DFT results

Zn$_3$Ag (P$\bar{6}$m2) by r²SCAN → energy of formation 0.0 eV per atom [experiment: Zn3Ag (P63/mmc): formation enthalpy -21.8 kJ/mol (298 K)]
SrNiAs2 (Cmcm) by r²SCAN+rVV10 → energy of formation -0.8 eV per atom
InRbBr$_4$ (Pnna) by HSE → energy of formation -1.3 eV per atom
Ga$_2$Si$_2$O$_7$ (P$\bar{1}$) by r²SCAN → energy of formation -2.6 eV per atom
Sn$_2$TiO$_6$ (P4$_2$/mnm) by HSE → energy of formation -2.2 eV per atom
GeAsN$_3$ (P2$_1$) by HSE → energy of formation 0.4 eV per atom
Y6Se2S3 (C2/m) by r²SCAN+rVV10 → energy of formation -2.0 eV per atom
In$_2$Cu$_2$SeS$_3$ (C2) by HSE → energy of formation -0.6 eV per atom
Co$_2$NbB (P2$_1$/c) by GGA-PBEsol → energy of formation -0.5 eV per atom
scheelite ReNaO$_4$ by HSE → energy of formation -1.8 eV per atom [experiment: formation enthalpy -1042 kJ/mol (298.15 K)]
GaNbCo$_2$ (F$\bar{4}$3m) by r²SCAN → energy of formation -0.1 eV per atom
GaInCu$_2$O$_4$ (P$\bar{3}$m1) by r²SCAN → energy of formation -1.4 eV per atom
Heusler Pd$_2$MgSb by r²SCAN → energy of formation -0.6 eV per atom
K2GeAs2 (Ibam) by HSE → energy of formation -0.5 eV per atom
Mg$_2$OTe (Pmmn) by HSE → energy of formation -1.8 eV per atom
MoGd$_2$O$_6$ (P2$_1$2$_1$2$_1$) by r²SCAN → energy of formation -3.1 eV per atom
half-Heusler CoVSb by r²SCAN → energy of formation -0.2 eV per atom
CaK$_3$HP$_2$O$_8$ (C2/m) by HSE06+D3 → energy of formation -2.5 eV per atom
B2 RuHf by r²SCAN → energy of formation -0.9 eV per atom [experiment: formation enthalpy -184 kJ/mol (by calorimetry)]
BaLiSb (P6$_3$/mmc) by r²SCAN+rVV10 → energy of formation -1.1 eV per atom
CdBeGe$_2$P$_4$ (I$\bar{4}$) by HSE → energy of formation -0.2 eV per atom
Cu$_2$Te$_3$ (C2/m) by HSE → energy of formation 0.0 eV per atom
Ba2Sb (Fm-3m) by r²SCAN+rVV10 → energy of formation -1.1 eV per atom
CdCaSi$_2$P$_4$ (I$\bar{4}$) by r²SCANh → energy of formation -0.5 eV per atom
ordered TbSe$_{0.5}$S$_{0.5}$ (I4$_1$/amd) by r²SCAN → energy of formation -2.2 eV per atom
luzonite-type In$_{0.75}$Ga$_{0.25}$As (P$\bar{4}$3m) by r²SCAN+rVV10 → energy of formation -0.4 eV per atom
Al$_4$BeNa$_8$Si$_7$O$_{24}$Cl$_2$ (P$\bar{4}$) by r²SCAN → energy of formation -2.9 eV per atom
LiCoMnO4 (Imma) by r²SCAN → energy of formation -1.9 eV per atom
GaMgNd (P$\bar{6}$2m) by r²SCAN → energy of formation -0.6 eV per atom
α-GeSe (Pnma) by r²SCAN+D4 → energy of formation -0.2 eV per atom [experiment: formation enthalpy -50.3 kJ/mol (298.15 K, fluorine combustion calorimetry)]
Bi2Ge3O9 (P63/m) by r²SCAN → energy of formation -1.7 eV per atom
Ba2Nb5O9 (P4/mmm) by r²SCAN → energy of formation -2.8 eV per atom